| Compound | Space group | System | Theory | Remark | Maximum zone-center phonon frequency (no LO-TO splitting) [cm^-1] | expt. |
|---|---|---|---|---|---|---|
| In2GaAsSb2 | No. 156 | (0001) in-plane biaxial strain of +1.5% | SG4 | without LO-TO splitting | 209 | - |
| Rb4KH5 | R-3m | - | r2SCAN+D4 | without LO-TO splitting | 768 | - |
| Ba2CaO3 | No. 15 | +2.4% shear, axes [001] and [010] | DFT-PBEsol | without LO-TO splitting | 551 | - |
| InAl6N7 | No. 160 | - | PET-OMat-S+D3(BJ) (machine-learned potential) | without LO-TO splitting | 861 | - |
| Ni4LiSb | No. 12 | - | DFT (r2SCAN) | without LO-TO splitting | 497 | - |
| WSSe | No. 187 | - | r2SCAN+D3(BJ) | without LO-TO splitting | 431 | WSSe (Janus 2H-type monolayer, P3m1): highest zone-centre phonon 423 cm⁻¹ (monolayer, 10 K, Raman) |
| YLaInSn | F-43m | - | DFT (r2SCAN) | without LO-TO splitting | 117 | - |
| rock-salt TiC | No. 225 | uniaxial strain ε = -1% along [111] | DFT (LDA) | without LO-TO splitting | 564 | - |
| BaPdLi2 | No. 166 | - | PET-MAD-S 1.6 (machine-learned potential) | without LO-TO splitting | 392 | - |
| L12 TaRh3 | - | - | DFT-PBEsol | without LO-TO splitting | 229 | - |
| La4Te3SeS3 | No. 5 | - | DFT (r2SCAN) | without LO-TO splitting | 281 | - |
| Hf4TaW3Si4 | No. 121 | (001) in-plane biaxial strain of -0.75% | MACE-MPA-0 (machine-learned potential) | without LO-TO splitting | 351 | - |